Simulation summary

Experimentally, unstrained LiAlO2 (P41212) has a volume of 10.52 Å³/atom (diffraction).
Q: What does PET-OMat-S (machine-learned potential) give for α-LiAlO$_2$ (uniaxial strain ∥ [0001]: +1%)?
A: The cell volume per atom is 8.3 A^3/atom.

Q: What does PBE give for HfGeO$_4$ (Cmmm)?
A: The calculated smallest valence-to-conduction band gap at the same k-point is 1.500 eV.

Q: What does HSE06 give for Mn2SSe (C2/m) (+1.6% uniaxial strain along [001], other dimensions held)?
A: The net spin moment is 0.00 μ_B/atom.

Experimentally, Ni (Fm-3m) has a volume of 10.94 Å³/atom (diffraction).
Q: What does PBE give for Ni (Fm-3m)?
A: The cell volume per atom is 10.9 A^3/atom.

Task: estimate the mBJ result for SnGeO$_4$ (Pmn2$_1$) (uniaxial strain ∥ [100]: +1%).
Answer: effective mass of electrons 0.26 m_e

Task: estimate the PET-MAD-S 1.6 (machine-learned potential) result for MgSeO$_4$ (Cmcm).
Answer: cell volume per atom 12.1 A^3/atom

Q: What does PBEsol give for MnFePd$_3$Ni$_3$ (P$\bar{4}$m2) (ε$_{biax}$ = -2.4% in the (100) plane)?
A: The cell volume per atom is 12.3 A^3/atom.

Q: What does PBEsol give for AgCaLaTeO$_6$ (F$\bar{4}$3m)?
A: The cell volume per atom is 13.8 A^3/atom.

Task: estimate the PBEsol result for ZrSiS (P4/nmm) (+0.8% biaxial strain in the (110) plane).
Answer: lowest zone-center optical phonon frequency (negative if imaginary) 131.5 1/cm

Q: What does MACE-MPA-0 (machine-learned potential) give for CoNi$_3$ (Cmmm)?
A: The G$_{VRH}$ is 105.6 GPa, the E$_{Hill}$ is 272.7 GPa, the ν$_H$ is 0.292, the speed of sound (longitudinal, polycrystalline) is 6.347 km/s, the v$_t$ (polycrystal) is 3.442 km/s and the Θ$_D$ (elastic) is 514.9 K.

Q: What does r2SCAN give for a sheet of Mo$_2$SSe$_3$ (remark: doubtful)?
A: The conduction band minimum below the vacuum level is 3.97 eV.

Measurements on Cr2S3 (R-3) find a band gap of 0.98 eV (powder, UV-Vis absorption) and an ordered moment of 1.36 μB (β, for Cr, 4.2 K, Cr II site).
Task: estimate the B3LYP result for Cr$_2$S$_3$ (R$\bar{3}$).
Answer: calculated smallest valence-to-conduction band gap at the same k-point 1.665 eV and maximum site-projected spin moment 2.556 μB

Q: What does PET-OMAD-S (machine-learned potential) give for Zr$_4$HfO$_{10}$ (Immm) (P = 6 GPa)?
A: The cell volume per atom is 10.5 A^3/atom.

Task: estimate the GFN1-xTB (tight binding) result for TaNb$_3$Se$_8$ (P2/m) (uniaxial strain ∥ [100]: -1.5%).
Answer: electronic density of states near the Fermi level (within about 0.4 eV) 1.246 states/eV per atom, energy relative to the unstrained structure 1.491 meV per atom and uniaxial stress (tension positive) -1.538 GPa

Q: What does PBEsol give for Bi2FeAlO6 (Amm2) (remark: not the ground state; doubtful: the cells may be in different spin or electronic states, so their differences needn't come from the stated change)?
A: The cell volume per atom is 11.5 A^3/atom.

Q: What does LDA give for a sheet of BiSbTe$_3$?
A: The lowest zone-center optical phonon frequency (negative if imaginary) is 44.86 1/cm.

Task: estimate the PBE result for SnSiO$_4$ (P2$_1$).
Answer: calculated smallest valence-to-conduction band gap at the same k-point 2.675 eV

When HGaO2 (Pnma) is measured, the volume is 8.19 Å³/atom (diffraction).
Task: estimate the r2SCAN result for HGaO2 (Pnnm).
Answer: cell volume per atom 7.7 A^3/atom

Q: What does HSE03 give for MgMnC$_2$O$_6$ (R$\bar{3}$)?
A: The maximum site-projected spin moment is 4.298 μB.

When Ag3Sb (Pmm2) is measured, the volume is 18.69 Å³/atom (diffraction).
Task: estimate the PBEsol result for dyscrasite (Ag$_3$Sb) (Pmm2).
Answer: cell volume per atom 18.9 A^3/atom

Task: estimate the SCAN result for a sheet of Mn$_2$AsPS$_6$ (both in-plane lattice constants changed by +3%).
Answer: net spin moment 0.80 μ_B/atom

Q: What does PBE+D3(BJ) give for a sheet of Sb$_4$Se$_3$Te$_3$ (both in-plane lattice constants changed by +1.5%)?
A: The calculated smallest valence-to-conduction band gap at the same k-point is 0.919 eV.

Task: estimate the TPSS result for orthorhombic MgGeN$_2$.
Answer: directionally averaged hole effective mass (harmonic mean) 0.537 m_e

Task: estimate the SevenNet-0 (machine-learned potential) result for Fe$_2$CoNi (Cm) (P = 10 GPa).
Answer: cell volume per atom 10.3 A^3/atom